DFT results

We ran rev-vdW-DF2 on CrVTe4 (space group No. 10) and found that its magnetization M is 0.60 μ_B/atom. We ran GGA-PBEsol on Mo6FeSe8 (space group No. 148) and found that its magnetization M is 0.24 μ_B/atom. When Na2Ni2F7 (space group No. 74) is calculated with r²SCAN, the magnetization M is 0.09 μ_B/atom. We ran optB86b-vdW on CsCr2O6 (space group No. 227) and found that its magnetization M is 0.11 μ_B/atom. When CsCl-type PtMn is calculated with GGA-PBE (remark: not the ground state), the magnetization M is 2.24 μ_B/atom. We ran r²SCAN on WVO4 (space group No. 10) and found that its magnetization M is 0.00 μ_B/atom. When Ru2Co3Ag5 (space group P-6m2) is calculated with GGA-PBEsol, the magnetization M is 0.41 μ_B/atom. We ran rVV10 on FeCoPtNi (space group Pmmm) and found that its magnetization M is 1.38 μ_B/atom. In the lab, Fe0.25Co0.25Ni0.25Pt0.25 (alloy, Fm-3m) shows a saturation moment per atom of 1.464 μB (magnetization isotherm at 50 K). We ran SCAN on stannite Cu2MnSnS4 (space group I-42m) and found that its magnetization M is 0.62 μ_B/atom. When it is measured, the saturation moment per atom is 0.5875 μB (in a saturating field, 1.4 K, vibrating-sample magnetometry). We ran GGA-PBEsol on CdCuO2 (space group No. 156) (uniaxially strained by +1.6% along [0001]) (remark: doubtful) and found that its magnetization M is 0.16 μ_B/atom. When Mn2NiGaN (space group P4/mmm) (+1.8% shear strain between [001] and [100]) is calculated with vdW-DF-cx, the magnetization M is 0.63 μ_B/atom. When FeCo6 (space group No. 166) ((0001) in-plane biaxial strain of +0.75%) is calculated with GGA-PBEsol, the magnetization M is 1.73 μ_B/atom.